Task: estimate the PET-OMAD-S (machine-learned potential) result for zinc-blende gallium(III) nitride (+0.8% uniaxial strain along [001]) (remark: without LO-TO splitting).
Answer: highest zone-center phonon 530 cm⁻¹
As measured, unstrained GaN (F-43m) has a highest zone-centre phonon of 552 cm⁻¹.

Task: estimate the DFT-r2SCAN result for rhombohedral ordered MgGe₀.₅Si₀.₅O₃ (R3).
Answer: calculated smallest direct gap 5.265 eV

Task: estimate the TPSS result for TaVN2 (P3m1).
Answer: density of states within about 0.4 eV of the Fermi level 0.553 states/eV per atom

Task: estimate the DFT-PBEsol result for a sheet of HfPtS2Te2 (+2% uniaxial strain in its plane, at right angles to a shortest lattice vector) (remark: doubtful).
Answer: work function 4.5 eV

Q: What does SevenNet-0 (machine-learned potential) give for monoclinic ScAu₂FeO₄ (C2/m) (+0.5% biaxial strain in the (001) plane)?
A: The energy relative to the unstrained cell is 0.379 meV/atom and the mean in-plane stress, positive in tension is 0.884 GPa.

Task: estimate the DFT (LDA) result for monoclinic ordered W₀.₅Mo₀.₅SSe (Cm) (+1.5% biaxial strain in the (100) plane, other dimensions held).
Answer: hole mass (harmonic mean over directions) 0.742 m_e

Task: estimate the MACE-MPA-0 (machine-learned potential) result for Li5HfNAs2 (P4/mmm).
Answer: elastic constant C44 44.62 GPa

Task: estimate the PET-OMat-S+D3(BJ) (machine-learned potential) result for a free-standing 2D crystal of ordered Zr₀.₅Ti₀.₅SSe (+0.5% uniaxial strain in its plane, at right angles to a shortest lattice vector).
Answer: energy relative to the unstrained cell 0.199 meV/atom and uniaxial stress, positive in tension 0.341 N/m

Q: What does DFT-PBEsol give for tetragonal ordered CdS₀.₅Se₀.₅ (P4/mmm) (-1.6% uniaxial strain along [001])?
A: The lowest optical phonon at the zone centre (negative if imaginary) is 30.43 cm⁻¹.

Task: estimate the DFT-PBE result for titanium mononitride (+4.5% shear strain between [001] and [110]) (remark: without LO-TO splitting).
Answer: highest zone-center phonon 512 cm⁻¹

Q: What does AM05+U give for tetragonal EuBi₃ (P4/mmm) (+1.5% biaxial strain in the (001) plane, other dimensions held)?
A: The magnetic moment is 0.0 μB per atom.

Q: What does WC give for a free-standing 2D crystal of Sb₂SeTe₂ (-0.75% uniaxial strain along a shortest lattice vector)?
A: The calculated smallest direct gap is 0.880 eV.